MoRu5Si4 (P4/mmm); BEEF-vdW; volume 13.1 Å³/atom
BaCu2O2 (I4_1/amd); LDA+U; volume 15.5 Å³/atom; vs measured: volume = 16.48 Å³/atom (diffraction)
WMoS3Se (P3m1), at 1 GPa; r²SCAN+rVV10; volume 18.3 Å³/atom
LiZnN (F-43m); SCAN; volume 9.6 Å³/atom; vs measured: volume = 9.67 Å³/atom (diffraction)